First-principles data

[G₀W₀@r2SCAN] kyawthuite (bismuth antimonate), start: r²SCAN: min. E_g^dir (G0W0, r2SCAN start) = 4.55 eV, smallest vertical gap minus band gap by single-shot GW on r2SCAN orbitals = 0.11 eV
[r2SCAN's bands with HSE06's correction to the gap (with spin-orbit coupling)] beta-indium monoselenide: theoretical band gap including spin-orbit coupling = 1.18 eV [experiment: band gap 1.34 eV (single crystal, 17 K, optical absorption edge)]
[PBE0] rhombohedral Nb2LiNaO6 (R3, #146): net magnetic moment μ = 0.00 μB/atom
[r2SCAN+rVV10] trigonal Zr2NaSe3Br3 (P31m, #157): volume per atom = 28.2 Å^3/atom